First-principles data

| crystal | space group | system | theory | remark | static dielectric constant ε0 | observed |
|---|---|---|---|---|---|---|
| ordered Zr0.5Ti0.5O2 | P21212, orthorhombic | -1% equibiaxial strain in (010) | PBE | - | 96.3 | unstrained Zr0.5Ti0.5O2 (Pbcn): static permittivity 42 |
| SnS2 | I-42d | +1.2% biaxial strain in the (001) plane | PBE | - | 8.7 | unstrained SnS2 (P-3m1): static permittivity 17.8 (in the basal plane, infrared reflectivity) |
| lanthanum copper oxysulfide | P4/nmm, tetragonal | +2% equibiaxial strain in (001) | PBEsol | - | 23.6 | - |
| AlBN2 | P3m1 | -3.6% biaxial strain in the (0001) plane, other dimensions held | PBE | - | 9.4 | - |
| Al3As2P | I-4m2, tetragonal | - | PBE | - | 11.2 | - |
| AlInO3 | P63/mmc, hexagonal | P = 3 GPa | PBE | - | 10.4 | - |
| wurtzite aluminum antimonide | - | +1.2% equibiaxial strain in (11-20) | PBE | doubtful | 13.4 | unstrained AlSb (zincblende, F-43m): static permittivity 11 |
| fluorite-type lead(II) fluoride | - | +3% equibiaxial strain in (111) | BLYP | - | 58.8 | unstrained PbF2 (cubic, Fm-3m): static permittivity 29.3 |
| AlInO6Sc2 | R3, rhombohedral | - | r²SCAN | - | 15.2 | - |
| wurtzite boron phosphide | - | -2% equibiaxial strain in (0001) | PBE | - | 9.3 | unstrained BP (zincblende, F-43m): static permittivity 11 (300 K) |
| lanthanum oxychloride | P4/nmm, tetragonal | at the lattice parameters of YOCl | r²SCAN | - | 10.6 | LaOCl (P4/nmm): static permittivity 10.8 (nanostructure, along c) |
| ordered Mg0.25Zn0.75O | Pmm2, orthorhombic | -3% (001) biaxial strain, out-of-plane dimension fixed | PBEsol | doubtful | 7.8 | - |
| smithsonite (zinc carbonate) | - | +1.5% (0001) biaxial strain, out-of-plane dimension fixed | PBEsol | - | 10.9 | unstrained ZnCO3 (R-3c): static permittivity 9.58 (powder, coaxial line at 900 MHz) |
| lithium orthotantalate | Pmn21, orthorhombic | - | r²SCAN | - | 6.1 | - |
| wurtzite aluminum nitride | - | P = 10 GPa | PBE | - | 8.3 | AlN (wurtzite, P63mc) at ambient pressure: static permittivity 8.8 |
| rutile magnesium fluoride | P42/mnm, tetragonal | +0.8% strain applied along the [110] axis | PBE | - | 5.5 | unstrained MgF2 (P42/mnm): static permittivity 5.5 |
| ordered In0.5Al0.5N | P3m1, trigonal | +2.25% strain applied along the [1-100] axis | PBEsol | doubtful | 11.2 | - |
| 3C-silicon carbide | - | +3% strain applied along the [110] axis | PBE | - | 10.5 | unstrained SiC (3C, F-43m): static permittivity 10 |
| ordered Ge0.5Si0.5O2 | Cmmm, orthorhombic | P = 8 GPa | PBE | - | 12.1 | - |
| zinc dichloride | R-3m, rhombohedral | - | r2SCAN+D3(BJ)-ATM | - | 8.6 | - |
| calcium chloride | Fm-3m, cubic | - | PBEsol | - | 9.8 | CaCl2 (deformed rutile, Pnnm): static permittivity 10.5 |
| wurtzite cadmium sulphide | P63mc, hexagonal | P = 1 GPa | PBE | doubtful | 9.8 | CdS (P63mc) at ambient pressure: static permittivity 9.12 |
| BaO6SrZr2 | Pmm2, orthorhombic | - | PBEsol | - | 110.9 | - |
| anti-CdCl2-type caesium oxide | - | - | PBEsol | - | 12.2 | - |
| NaCl-type cesium fluoride | - | +4.5% equibiaxial strain in (001) | PBEsol | - | 19.1 | unstrained CsF (NaCl structure, Fm-3m): static permittivity 8.08 (300 K, 500 Hz to 20 MHz) |
| alpha-lithium aluminum oxide | - | -1% equibiaxial strain in (0001) | PBEsol | - | 10.7 | - |
| Al2GaInN12Sc8 | P-1, triclinic | -4.5% equibiaxial strain in (001) | PBE | doubtful | 40.7 | - |
| PbFCl-type BrFSr | - | +1.8% [001]/[110] shear strain | PBEsol | - | 9.0 | - |
| GeN2OSi | Cm, monoclinic | -2.25% equibiaxial strain in (100) | PBEsol | - | 6.9 | - |
| MgZnO2 | Pmmn | -1% biaxial strain in the (010) plane | PBEsol | - | 15.6 | - |
| alpha-H2NNa | Fddd, orthorhombic | - | PBEsol | - | 5.6 | - |
| zirconium dioxide | P42/nmc, tetragonal | -1% equibiaxial strain in (110) | PBEsol | - | 42.2 | unstrained ZrO2 (tetragonal, P42/nmc): static permittivity 26 (ceramic, 298 K, at 100 kHz) |